Simulation summary

YMn6Sn4Ge2 in #191 by PBE -> formation energy -0.21 eV/atom
Ni8Ga in I4/mmm by AM05 (remark: doubtful: it includes the strain energy of another functional's geometry) -> formation energy -0.14 eV/atom
Zr2Ta3NbN2 in #99 by r2SCAN -> formation energy -0.94 eV/atom
Pb3Cd2Se2Te3 in #71 by OFR2 (remark: doubtful: it includes the strain energy of another functional's geometry) -> formation energy -0.46 eV/atom
Pb2STe in #26 by SevenNet-l3i5 (machine-learned potential) -> formation energy -0.42 eV/atom
Hf2Zr2O in #123 by LDA -> formation energy -1.32 eV/atom
LuSc5Se4Te4 in #2 by r2SCAN -> formation energy -1.71 eV/atom
Cd2HgZnS4 in #1 by LDA (remark: doubtful: it includes the strain energy of another functional's geometry) -> formation energy -0.59 eV/atom
Cd2PCl in #160 by PBEsol -> formation energy -0.34 eV/atom
Fe2Co3 in #166 by r2SCAN -> formation energy -0.16 eV/atom
Mn3C4 in Immm by MACE-MPA-0 (machine-learned potential) -> formation energy 0.54 eV/atom
Ni3Au2Ga in #65 by PET-OMat-S (machine-learned potential) -> formation energy -0.12 eV/atom
CoPt in #164 by r2SCAN -> formation energy -0.07 eV/atom [experiment: CoPt (P4/mmm): formation enthalpy = -0.13 eV/atom (thermochemical compilation)]
CaIn2SnO6 in #148 by HSE06 (remark: doubtful: it includes the strain energy of another functional's geometry) -> formation energy -1.96 eV/atom
Pt3SeS5 in #146 by r2SCAN+D3(BJ) -> formation energy -0.49 eV/atom
BaVAsO6 in #149 by RPA@r2SCAN -> formation energy -2.29 eV/atom
AgInGa5 in #123 by PBEsol -> formation energy 0.05 eV/atom
KTmSe2 in R-3m by SevenNet-l3i5 (machine-learned potential) -> formation energy -1.76 eV/atom
W2Fe3As in #194 by PBEsol -> formation energy -0.09 eV/atom
PbRu2S6 in P-31m by r2SCAN -> formation energy -0.37 eV/atom
ZnS in Cmcm by PET-OMat-S (machine-learned potential) (remark: doubtful: it includes the strain energy of another functional's geometry) -> formation energy -0.44 eV/atom [experiment: ZnS (phase not stated): formation enthalpy = -48.5 kcal/mol, or -1.05 eV/atom (298 K)]
AuIn3As2Se2 in P-4m2 by r2SCAN -> formation energy -0.38 eV/atom
NaCu2LaSb2 in #164 by TM (remark: doubtful: it includes the strain energy of another functional's geometry) -> formation energy -0.53 eV/atom
C40 TaSi2 in #181 by SCAN (remark: doubtful: it includes the strain energy of another functional's geometry) -> formation energy -0.42 eV/atom [experiment: formation enthalpy = -119.3 kJ/mol (hexagonal)]